Simulation summary

| Formula | Symmetry | System | experiment | Functional | Remark | Result |
|---|---|---|---|---|---|---|
| MgV2O5 | Cmcm | - | - | r²SCAN | - | longest O bond length in the first coordination shell 2.029 angstrom |
| BaAg2SiS3Se | Cmc21 | - | - | GGA-PBEsol | doubtful | εs 11 |
| CsKTl2Se4 | I422 | I422 order with 33% unlike pairs | - | r²SCAN | - | average volume per atom 32 Å3/atom |
| Rb2ZnSnTe4 | No. 121 | ε_[001] = -1%, uniaxial | - | LDA | - | mh* (harmonic average over directions) 0.686 m₀ |
| RuIrO4 | No. 31 | under biaxial strain of +1.2% in the (001) plane | - | SevenNet-0 (machine-learned potential) | - | average volume per atom 11 Å3/atom |
| HfFeSb | P63mc | - | - | r²SCAN | - | mean density of states in a window of roughly ±0.2 eV centred on EF 0.398 states/eV per atom; DOS spin polarization near EF -21.64 %; largest on-site spin moment 1.960 μB |
| Cu6PbWSe8 | F-43m | - | - | BEEF-vdW | doubtful: it includes the strain energy of another functional's geometry | E_f -0.2 eV atom⁻¹ |
| YCuP2Se6 | No. 163 | - | - | rev-vdW-DF2 | - | E_f -0.5 eV atom⁻¹ |
| PdNi3 | No. 139 | - | Ni0.75Pd0.25 (alloy, Fm-3m): saturation moment per atom 0.59 μB | LDA | - | magnetic moment 0.6 μB/atom |
| Ti3Co5Al4 | No. 25 | under biaxial strain of +4.5% in the (010) plane | - | LDA | - | mean density of states in a window of roughly ±0.4 eV centred on EF 0.751 states/eV per atom; largest on-site spin moment 0.003 μB |
| ScAgSe2 | No. 19 | - | - | GGA-PBEsol | - | calculated direct gap Eg,dir 0.564 eV |
| CaBiSbB2O7 | No. 146 | - | - | HSE | - | calculated density 5.528 g cm⁻³; ⟨dNN⟩ 1.642 angstrom; a-axis lattice constant 4.953 angstrom; unit-cell parameter c 21.39 angstrom; mean distance d_avg of the 6 nearest atoms from the Ca site 2.437 angstrom |
| Ba2Mg4GaSn3 | P-4m2 | +1.5% uniaxial strain along [001], other dimensions held | - | r²SCAN | - | calculated electronic band gap 0.0 eV |
| Mg2Si2SbPAs2 | No. 1 | - | - | SevenNet-0 (machine-learned potential) | - | softest optical mode frequency at q = 0 (negative if unstable) 35.31 cm-1 |
| Mn3Fe2Pt | No. 156 | - | - | HISS | not the ground state | calculated electronic band gap 0.0 eV |
| MgMnRu4Ga2 | No. 123 | P4/mmm site ordering, fraction of unlike pairs = 33% | - | PBEsol+DMFT | - | calculated electronic band gap 0.0 eV |